According to r2SCAN+D4, ordered scheelite-type bismuth iron molybdate has a formation enthalpy of -1.8 eV per atom.

According to MS2, NH4Cl (P-43m) has a mean atomic volume of 9 Å^3/atom.

As measured, RbTi2(PO4)3 (R-3c) has a bulk modulus of 104 GPa (R-3c, single crystal, high-pressure single-crystal XRD). According to HSE06+D3, Reuss's bound, as under hydrostatic pressure, rhombohedral RbTi$_2$(PO$_4$)$_3$ (R-3c) has a bulk modulus K of 130 GPa.

In the lab, CaCO3 (Pnma) shows a static permittivity of 8.67 (aragonite, at 1 MHz). At the r2SCAN0 level, aragonite calcium carbonate shows a static dielectric constant ε$_0$ of 8.

In the lab, KNbO3 (orthorhombic perovskite, Amm2) shows a formation enthalpy of -1336 kJ/mol (powder, 298 K, oxide melt solution calorimetry with thermochemical cycle). According to LAK, cubic potassium niobium oxide has a formation enthalpy of -2.8 eV per atom.

According to DFT-PBEsol, defect chalcopyrite zinc indium telluride has a mean atomic volume of 33 Å^3/atom.

At the DFT-r2SCAN level, InBr (Cmcm) (on the r2SCAN+rVV10 structure) (remark: of the electrons alone, at long wavelengths) shows a refractive index (RI) of 2.73 and an optical anisotropy Δn of 0.365.

As measured, CrCl2 (Pnnm) has an ordered moment of 3.86 μB (distorted rutile, for Cr). According to r2SCAN+U, orthorhombic chromous chloride (Pnnm) has a spin moment per Cr atom of 3.44 μB.

At the RPA level, C16 Zr2Ni (I4/mcm) (on the r2SCAN structure) shows a cohesive energy (E$_c$) of 5.68 eV per atom.

As measured, Sr5Nb4O15 (P-3c1) has a volume of 13.30 Å³/atom (293 K, diffraction). At the r2SCAN+D3 level, Sr5Nb4O15 (P-3c1) shows a mean atomic volume of 13 Å^3/atom.

According to vdW-DF3-opt2, orthorhombic barium manganese fluoride (Cmc2$_1$) has a formation enthalpy of -3.3 eV per atom.

According to BEEF-vdW, orthorhombic strontium metatantalate (Pnma) has a formation enthalpy of -3.1 eV per atom.

Experiment gives Sr2CdGe2OS6 (P-421m) a band gap of 2.95 eV (tetragonal). According to PBEsol-1/2, Sr2CdGe2OS6 (P-421m) (on the r2SCAN structure) has a calculated minimum vertical gap between the valence and conduction bands of 3.42 eV.

At the r2SCAN0 level, kagome-staircase nickel orthovanadate shows a net spin moment of 0.2 Bohr magnetons per atom.

In the lab, Mg3Sb2 (P-3m1) shows a volume of 26.18 Å³/atom (diffraction). At the DFT-HSE06 level, Mg3Sb2 (P-3m1) shows a mean atomic volume of 26 Å^3/atom.

In experiments on LiCoO2 (R-3m), the formation enthalpy is -1.757 eV/atom (powder, 298 K, high-temperature oxide melt drop solution calorimetry). At the B3LYP level, layered LiCoO2 (R-3m) shows a formation enthalpy of -1.8 eV per atom.